We ran DFT (r2SCAN) on TiSi (space group P4/mmm) (remark: doubtful) and found that its mean Fermi velocity is 5.044 10⁵ m/s.
When PtGe (space group P6₃/mmc, No. 194) (at the lattice parameters of ZrGe) is calculated with WC (remark: doubtful), the mean Fermi velocity is 6.075 10⁵ m/s.
When MgBi (space group P63/mmc) is calculated with DFT (r2SCAN), the mean Fermi velocity is 7.158 10⁵ m/s.
We ran rev-vdW-DF2 on ScPo (space group P6₃/mmc, No. 194) (remark: doubtful) and found that its mean Fermi velocity is 2.694 10⁵ m/s.
We ran SCAN on Pd2CuIn (space group P4/mmm) (remark: doubtful) and found that its mean Fermi velocity is 6.213 10⁵ m/s.
We ran rVV10+U on ZnLu₂Si (space group P4/mmm, No. 123) and found that its mean Fermi velocity is 4.655 10⁵ m/s.
We ran hybrid DFT (HSE06) on GaAu₂Mg (space group Fm3̄m, No. 225) (under biaxial strain of +2.4% in the (001) plane) (remark: doubtful) and found that its mean Fermi velocity is 14.01 10⁵ m/s.
We ran WC on SiPd2 (space group I4/mmm) (remark: doubtful) and found that its mean Fermi velocity is 7.952 10⁵ m/s.
We ran rSCAN on BiIn (space group P4/mmm, No. 123) (external pressure of 4 GPa) (remark: doubtful) and found that its mean Fermi velocity is 9.450 10⁵ m/s.
When SnTi₃ (space group Pm3̄m, No. 221) (under +3.38% shear between [110] and [001]) is calculated with HISS (remark: doubtful), the mean Fermi velocity is 2.775 10⁵ m/s.
When IrLa₂Ba (space group R3̄m, No. 166) is calculated with TM (remark: doubtful), the mean Fermi velocity is 2.877 10⁵ m/s.
We ran DFT (LDA) on In₂CaSb (space group P4/mmm, No. 123) (remark: doubtful) and found that its mean Fermi velocity is 7.634 10⁵ m/s.
We ran TM on AuV (space group Pm3̄m, No. 221) and found that its mean Fermi velocity is 4.169 10⁵ m/s, its spin polarisation near the Fermi level is 23.55 %, its largest spin moment on one atom is 1.969 μB and its energy relative to the P21/m structure is 162.6 meV/atom.
When PtNi₂Ti (space group P4/mmm, No. 123) is calculated with rSCAN, the mean Fermi velocity is 2.509 10⁵ m/s.
We ran DFT (r2SCAN) on PdAg (space group Pmmn) and found that its mean Fermi velocity is 4.882 10⁵ m/s, its shear modulus (Hill average) is 46.37 GPa, its Young's modulus (Hill average) is 125.3 GPa, its Poisson's ratio (Hill average) is 0.351, its longitudinal speed of sound in a polycrystal is 4.259 km/s and its transverse speed of sound in a polycrystal is 2.042 km/s.
We ran DFT (PBEsol) on delta-NbN and found that its mean Fermi velocity is 9.004 10⁵ m/s, its shear modulus (Hill average) is 136.9 GPa, its Young's modulus (Hill average) is 361.7 GPa, its elastic constant C11 is 716.2 GPa, its elastic constant C12 is 146.4 GPa and its elastic constant C44 is 79.75 GPa. Experiment gives it a shear modulus of 165 GPa (Voigt average of elastic constants measured by neutron scattering), a Young's modulus of 400 GPa (sound velocity), a C11 of 608 GPa (295 K, neutron scattering), a C12 of 134 GPa (295 K, neutron scattering) and a C44 of 117 GPa (295 K, neutron scattering).
We ran hybrid DFT (HSE06) on ordered InAs₀.₅P₀.₅ (space group P4/mmm, No. 123) (remark: doubtful) and found that its mean Fermi velocity is 7.894 10⁵ m/s.
When L12 SnNi₃ (space group Pm3̄m, No. 221) is calculated with DFT (r2SCAN), the mean Fermi velocity is 1.520 10⁵ m/s.
When B11 AgTi (uniaxially strained by -0.8% along [110]) is calculated with DFT (PBEsol) (remark: doubtful), the mean Fermi velocity is 3.570 10⁵ m/s.
We ran DFT (r2SCAN) on Bi₂AgSb (space group Pmmm, No. 47) (remark: doubtful) and found that its mean Fermi velocity is 7.941 10⁵ m/s.
When NiCaO₂ (space group P4/mmm, No. 123) (external pressure of 12 GPa) is calculated with r²SCAN-L, the mean Fermi velocity is 2.216 10⁵ m/s and the largest spin moment on one atom is 0.145 μB.
We ran MS1 on WC (space group P6₃/mmc, No. 194) (remark: doubtful) and found that its mean Fermi velocity is 3.736 10⁵ m/s.
When RuGe₂ (space group P4/mmm, No. 123) (at the lattice parameters of RuSi₂) is calculated with DFT (r2SCAN) (remark: doubtful), the mean Fermi velocity is 4.106 10⁵ m/s.
When TaMoW2 (space group Fm-3m) is calculated with DFT (PBEsol) (remark: doubtful), the mean Fermi velocity is 8.068 10⁵ m/s.